DFT results

[CHGNet 0.3.0 (machine-learned potential)] cubic V2O3 (space group Ia-3, no. 206): volume = 11.0 Å³ per atom; vs measured: V2O3 (R-3c): volume = 9.91 Å³/atom (diffraction)
[r²SCAN] cubic ordered Sn0.25Si0.75C (space group P-43m, no. 215), at 4 gigapascals: volume = 11.4 Å³ per atom
[GGA-PBEsol] rhombohedral InNaO2 (space group R-3m, no. 166): volume = 12.5 Å³ per atom
[GGA-PBEsol] monoclinic NbTaY2O8 (space group C2, no. 5), under biaxial strain of -2.4% in the (010) plane: volume = 11.7 Å³ per atom
[GGA-PBE] Heusler MnRh2Ge (space group Fm-3m): volume = 14.0 Å³ per atom
[SevenNet-l3i5+D3(BJ) (machine-learned potential)] monoclinic Sn3GeSi2N8 (space group Pm, no. 6), under biaxial strain of +1% in the (100) plane: volume = 13.9 Å³ per atom
[GGA-PBEsol] hexagonal CoRuPd2Ge2 (space group P-6m2, no. 187): volume = 13.5 Å³ per atom
[LDA] Ca2P (space group R-3m): volume = 32.5 Å³ per atom
[PET-OMat-S (machine-learned potential)] tetragonal SnNbSr2O6 (space group P4/mmm, no. 123): volume = 14.0 Å³ per atom
[MACE-MPA-0 (machine-learned potential)] tetragonal Bi2YO4Cl (space group P4/mmm, no. 123): volume = 17.4 Å³ per atom; vs measured: volume = 16.46 Å³/atom (diffraction)
[GGA-PBE] monoclinic ordered Mg0.5Zn0.5O (space group C2/m, no. 12): volume = 9.9 Å³ per atom
[PBEsol+D3] trigonal In4TeSe2S (space group P3m1, no. 156): volume = 29.3 Å³ per atom
[MACE-MPA-0 (machine-learned potential)] tetragonal PbBaGe2O6 (space group P4/mmm, no. 123): volume = 12.3 Å³ per atom
[rigid-ion Morse (force field)] SnSiO4 (space group P2), +1% uniaxial strain along [010]: volume = 14.9 Å³ per atom
[rigid-ion Morse (force field)] trigonal TiO2 (space group P3221, no. 154): volume = 19.2 Å³ per atom; vs measured: TiO2 (P42/mnm): volume = 10.39 Å³/atom (diffraction)
[GGA-PBE] half-Heusler NiTiSi: volume = 14.5 Å³ per atom; vs measured: NiTiSi (Pnma): volume = 13.19 Å³/atom (diffraction)